DFT results

compound & symmetry & system & method & remark & result & measured \\
\hline
Fe1 Ni3 & I4/mmm, No. 139 & under uniaxial strain of +0.75% in the [110] direction & PBE & - & magnetic moment per atom 1.14 μB per atom & unstrained Fe1 Ni3 (Pm-3m): saturation moment per atom = 1.183 μB (magnetic induction) \\
trigonal Te & P3221 & - & LDA & - & lowest optical phonon frequency at Γ (imaginary shown as negative) 80.06 1/cm & - \\
Mo2S3Se & - & sheet, +2% biaxial strain in its plane & GFN1-xTB (tight binding) & - & CBM effective mass 0.53 m_e & - \\
Pb1 Se2 Ta1 & P-6m2, No. 187 & - & PET-MAD-S 1.6 (machine-learned potential) & - & volume per atom 24.8 Å3/atom & volume = 23.96 Å³/atom (diffraction) \\
Li2 O3 Si1 & Cmc2$_1$, No. 36 & ε$_{biax}$ = -2.4% in the (100) plane, all other strains zero & LDA & doubtful & direction-averaged hole mass m$_h$ (harmonic mean) 2.142 m_e & - \\
CdHgZn2S4 & P3m1 & +2% biaxial strain in the (10-10) plane, other dimensions held & Stillinger-Weber (force field) & - & lowest optical phonon frequency at Γ (imaginary shown as negative) 33.52 1/cm & - \\
C2 Ge1 Si3 & Cmc2$_1$, No. 36 & - & PBE & - & N(E) within ~0.4 eV of E$_F$ 0.176 states/eV per atom & - \\
Cd2 O7 P2 & C2/m, No. 12 & - & r2SCAN & - & volume per atom 12.5 Å3/atom & Cd2 O7 P2 (P-1): volume = 12.12 Å³/atom (292 K, diffraction) \\